{"formula": "MnPdHg intermetallic", "sg": "Cc", "xc": "r2SCAN meta-GGA", "formation energy [eV/atom]": -0.23}
{"formula": "copper titanium oxide (Cu2Ti5O12)", "sg": "P-1", "xc": "r2SCAN+U+rVV10", "formation energy [eV/atom]": -2.73}
{"formula": "strontium yttrium oxide (SrY2O4)", "sg": "R3m", "xc": "HSEsol", "calculated Eg (direct) [eV]": 5.26, "calculated band gap including spin-orbit coupling [eV]": 5.13, "density ρ [g/cm3]": 4.83, "formation energy ΔEcp relative to the most competing phases [meV/atom]": 99, "experiment": "SrY2O4 (Pnma): band gap 6.1 eV (vacuum-ultraviolet reflectance), density 5.28 g/cm³ (polycrystal, 298 K, 98.8% dense, geometric measurement)"}
{"formula": "Sc2GeO5", "sg": "P-1", "xc": "r2SCAN meta-GGA", "G [GPa]": 70, "elastic modulus [GPa]": 179}
{"formula": "erbium copper oxide (ErCuO2)", "sg": "R-3m", "xc": "r2SCAN meta-GGA", "energy gain upon hole self-trapping [eV]": 0.11, "self-trapped hole level depth [eV]": 0.89}
{"formula": "ErPt4In intermetallic", "sg": "F-43m", "xc": "r2SCAN meta-GGA", "volume per atom [Å^3/atom]": 18.0}
{"formula": "Pt2SbTe3", "sg": "P-1", "case": "(001) surface", "xc": "PET-MAD", "adsorption energy of intact CH4 from a machine-learned potential, with geometries optimized by the same potential [eV]": -0.20}
{"formula": "barium cadmium arsenide (Ba2CdAs2)", "sg": "Pnma", "xc": "r2SCAN meta-GGA", "magnetic moment per atom [μB/atom]": 0.00}
{"formula": "potassium indium gallium telluride (K2InGaTe4)", "sg": "I-42m", "xc": "HSE06 hybrid DFT", "calculated band-gap energy [eV]": 1.54}
{"formula": "Cu2Ga4(NH3)2Se7", "sg": "Imm2", "xc": "rev-vdW-DF2", "magnetic moment per atom [μB/atom]": 0.00}
{"formula": "Dy2CF2", "sg": "P-3m1", "xc": "r2SCAN+rVV10", "volume per atom [Å^3/atom]": 14.4}
{"formula": "TaNb2O4(PO4)2F", "sg": "P21/c", "xc": "HSE06 hybrid DFT", "calculated Eg (direct) [eV]": 4.28, "calculated band gap including spin-orbit coupling [eV]": 4.26}